Simulation summary

We ran PBE on Sn4Si3GeO16 [Imm2] and found that its mean atomic volume is 10.5 Å³ per atom.
When scheelite LuVO4 is calculated with r²SCAN, the mean atomic volume is 11.4 Å³ per atom. As measured, LuVO4 (I41/amd) has a volume of 12.80 Å³/atom (298 K, diffraction).
We ran PBEsol+D3(BJ) on InAlGaN3 [Cm] and found that its mean atomic volume is 12.3 Å³ per atom.
When TiNbS4 [Cmmm] is calculated with PBEsol, the mean atomic volume is 19.3 Å³ per atom.
We ran PET-OMat-S (machine-learned potential) on In4GaSb2As3 [Cm] and found that its mean atomic volume is 31.0 Å³ per atom.
When Zn2SeS [P-4m2] is calculated with PBE, the mean atomic volume is 21.8 Å³ per atom.
When AgCuIn4 [I422] is calculated with SevenNet-0 (machine-learned potential), the mean atomic volume is 22.0 Å³ per atom.
When SiSe2 [I-42d] is calculated with PBEsol+D3(BJ) (remark: doubtful: it relaxed to a cell whose proportions differ from the given one's by over 8%), the mean atomic volume is 23.9 Å³ per atom. Measurements on SiSe2 (Ibam) find a volume of 28.25 Å³/atom (diffraction).